Calculated properties

GaInSc2Se6 [P-3m1] by AM05 => formation enthalpy -0.9 eV atom⁻¹
Fe4Ni [Fmmm], +2% biaxial strain in the (001) plane by EAM (force field) => atomic volume 12 A^3/atom
FeO [Fm-3m], started as R-3m by GGA-PBE => ρ_calc 5.962 g/cc, nearest-neighbor distance averaged over all atoms 2.155 Å, lattice parameter a 4.310 Å, shortest interatomic distance involving Fe 2.155 Å; vs experiment: density 5.9 g/cm³ (wüstite), a = 4.326 Å (nearly stoichiometric, Fe0.99-1.00O)
RuHfSr2O6 [I4/m], +2.4% uniaxial strain along [100] by SCAN => DOS within ~0.2 eV of EF 0.679 states/eV per atom, largest atomic spin magnetic moment 0.000 μB
SnCuAg2 [Pmn2_1], at 4 GPa by GGA-PBEsol => computed electronic band gap 0.0 eV
Mg4Cu4AsP3 [P-43m] by GGA-PBEsol (remark: doubtful: it includes the strain energy of another functional's geometry) => formation enthalpy -0.3 eV atom⁻¹
Be2PbGe2 [P4/nmm] by PET-MAD-S 1.6 (machine-learned potential) => min. optical phonon freq. at Γ (imag. as negative) -47.18 cm⁻¹
chalcopyrite MgSiN2, +1% uniaxial strain along [001] by GGA-PBEsol => atomic volume 11 A^3/atom
GaSc2N3 [Immm], at 5 GPa by GGA-PBE => lattice parameter a 3.120 Å, lattice constant b 4.475 Å, length of lattice vector c 9.251 Å, ρ_calc 5.185 g/cc, nearest-neighbor distance averaged over all atoms 2.176 Å, shortest Ga–neighbor distance in the first coordination shell 2.165 Å
NbW2MoS5Te3 [Pm], -2% biaxial strain in the (001) plane by r2SCAN+D3(BJ) => DOS within ~0.4 eV of EF 0.358 states/eV per atom, total energy per atom referenced to zero strain 10.16 meV/atom, direction-averaged in-plane stress σip (positive for tension) -3.743 GPa
VNb3O8 [P2/m], -4.5% biaxial strain in the (001) plane, other dimensions held by GGA-PBE => nearest-neighbor distance averaged over all atoms 1.946 Å, shortest V–neighbor distance in the first coordination shell 1.921 Å, distance from V to its farthest first-shell neighbor 1.950 Å
Ga2NiO4 [R3m], +1.5% uniaxial strain along [0001] by GGA-PBE => average transverse strain -0.385 %
RuCoSi4 [R-3m], at 5 GPa by GGA-PBE => computed electronic band gap 0.0 eV
Ga2In2SSe3 [P3m1], +2% biaxial strain in the (0001) plane, other dimensions held by SCAN => CBM effective mass 0.14 mₑ
CrWP4 [Cm], on the lattice of WReP4 by GGA-PBE => nearest-neighbor distance averaged over all atoms 2.290 Å, average distance from the Cr site to its 7 nearest neighbors 2.447 Å
Ta3Ti3C4Si2 [P3m1] by GGA-PBE => formation enthalpy -0.8 eV atom⁻¹
WNbO5 [Amm2], -2.4% biaxial strain in the (001) plane by GGA-PBE => DOS within ~0.2 eV of EF 0.405 states/eV per atom, total energy per atom referenced to zero strain 23.95 meV/atom, direction-averaged in-plane stress σip (positive for tension) -12.33 GPa
BiRuO3 [R3c], +1.6% biaxial strain in the (0001) plane by WC => DOS within ~0.2 eV of EF 0.706 states/eV per atom
CuAu-I ordered InGaAs2 [P-4m2] by LDA (remark: doubtful) => C44 44.40 GPa, Poisson's ratio (Hill) 0.289, Vickers hardness HV from an empirical formula 4.833 GPa, polycrystalline P-wave velocity 4.398 km s⁻¹, transverse wave speed cT in a polycrystalline solid 2.394 km s⁻¹, elastic Debye temperature θD 272.4 K
Cu3Au-type Rh3Hf, -3.6% biaxial strain in the (001) plane by SevenNet-l3i5 (machine-learned potential) => total energy per atom referenced to zero strain 33.30 meV/atom, direction-averaged in-plane stress σip (positive for tension) -10.35 GPa
Sr2HfPbO6 [Fm-3m], at 1.5 GPa by mBJ => computed electronic band gap 4.0 eV
AlLiS2 [P3m1] by HSE => computed electronic band gap 2.7 eV
Ni2B [I4/mcm], -2% biaxial strain in the (100) plane by GGA-PBE => length of lattice vector c 4.180 Å, ρ_calc 8.229 g/cc, nearest-neighbor distance averaged over all atoms 2.104 Å, shortest Ni–neighbor distance in the first coordination shell 2.111 Å, distance from Ni to its farthest first-shell neighbor 2.702 Å; vs experiment: unstrained Ni2B (C16, I4/mcm): a = 4.991, c = 4.247 Å; unstrained Ni2B (I4/mcm): density 7.9 g/cm³ (298 K)
VCuSeTe [Pmm2] by LDA => DOS within ~0.4 eV of EF 0.963 states/eV per atom, largest atomic spin magnetic moment 0.001 μB
RuV2NbO8 [C2/m] by GGA-PBE => DOS within ~0.4 eV of EF 0.466 states/eV per atom, near-EF spin polarization 56.75 %, largest atomic spin magnetic moment 0.790 μB
AlScO3 [Cm], -1.2% uniaxial strain along [001] by GGA-PBE => hole eff. mass (directional harmonic avg.) 3.047 mₑ
Hf2BaO5 [C2/m], +0.75% uniaxial strain along [010] by GGA-PBEsol => total energy per atom referenced to zero strain 0.599 meV/atom, uniaxial tensile stress (negative in compression) 1.827 GPa
PdTe2 [Pbca] by rVV10 (remark: doubtful) => length of lattice vector c 6.769 Å
In3GaTe2Se2 [P3m1], -1.2% biaxial strain in the (0001) plane by PBE+D3(BJ) => lattice parameter a 4.066 Å, length of lattice vector c 17.03 Å, ρ_calc 5.635 g/cc, nearest-neighbor distance averaged over all atoms 2.687 Å, shortest In–neighbor distance in the first coordination shell 2.621 Å, distance from In to its farthest first-shell neighbor 2.808 Å
AlGa2N3 [P3m1], +2.4% uniaxial strain along [11-20] by HSE06@PBE => computed electronic band gap 3.8 eV; vs experiment: AlGa2N3 (alloy, P63mc): band gap 4.09 eV (film, photoluminescence peak)
RbNbO3 [Amm2], on the lattice of KNbO3 by HSE => computed electronic band gap 3.2 eV
SnTiBa2O6 [P4/mmm], +3% biaxial strain in the (001) plane by GGA-PBEsol => hole eff. mass (directional harmonic avg.) 1.078 mₑ, direction-averaged in-plane stress σip (positive for tension) 8.339 GPa